Task: estimate the HSE06@PBE result for the (010) surface of InGaAlN3 (space group Cm) (14.7 Å film).
Answer: theoretical E_gap 2.37 eV

Task: estimate the GLLB-SC result for a freestanding sheet of orthorhombic Ge2SSe (space group Pmc2_1) (2-layer stack).
Answer: theoretical E_gap 1.93 eV
In experiments on bulk Ge2SSe (alloy, Pnma), the band gap is 1.38 eV (polarised absorption and photoreflectance).

Q: What does PBEsol give for the (110) surface plane of Heusler InCo2Fe (slab thickness = 4.2 Å)?
A: The theoretical E_gap is 0.00 eV.

Q: What does PBE give for the (010) surface plane of monoclinic Pt2GeSi (space group P2_1/m) (slab thickness = 5.5 Å)?
A: The theoretical E_gap is 0.00 eV.